perfluoropentacene (C22F14) (P21/c): theory against experiment

Volume. Calculations give 10.73 Å³/atom with r²SCAN+D4 and 10.43 Å³/atom with r²SCAN+rVV10. Measurements give 11.07 Å³/atom (173 K, diffraction).